Calculated properties

Within r2SCAN meta-GGA, trigonal Tl2Zr2C (space group #164) is found to have a ρ_calc of 10.04 g/cm^3, an energy of cohesion of 5.14 eV per atom and a DOS at the Fermi level of 0.345 per eV per atom. Within r2SCAN meta-GGA, rhombohedral lanthanum tungsten nitride is found to have a computed Eg^dir of 1.70 eV. Measurements on it find a smallest direct gap of 2.2 eV (powder). a calcium ferrite-type TiScNaO4(0 0 1) slab was studied in r2SCAN meta-GGA, where its valence band maximum below the vacuum level equals 6.32 eV. GeSi19C20 (space group Pm) was studied in r²SCAN+rVV10, where its computed VBM–CBM gap equals 2.50 eV. Within r2SCAN meta-GGA, the (20-23) surface of Ti3O (space group P6222) is found to have a surface energy per unit area of 2.17 J/m². Within HSE06 hybrid DFT, CsEuF4 (space group Pnma) is found to have a computed Eg^dir of 4.69 eV. ZnAlSbTe (space group Pmn21) was studied in r²SCAN+rVV10, where its volume equals 28.7 Å³ per atom. Within r2SCAN meta-GGA, orthorhombic Cu3PtBa4 (space group #38) is found to have a formation energy of -0.23 eV per atom. a monoclinic CoLa3C4(3 1 0) slab (space group #12) (spin polarization neglected) was studied in r²SCAN+rVV10, where its WF equals 2.74 eV. orthorhombic TbCeSe3 (space group #70) was studied in r2SCAN meta-GGA (remark: 4f moments left out; the magnetic order is undecided), where its magnetization M equals 0.00 Bohr magnetons per atom. Within r²SCAN+rVV10, Na2Hg3In (space group P-6m2) is found to have a formation energy of -0.26 eV per atom. Within r2SCAN meta-GGA, hexagonal Ti4AlN4 (space group #194) is found to have a volume of 10.1 Å³ per atom.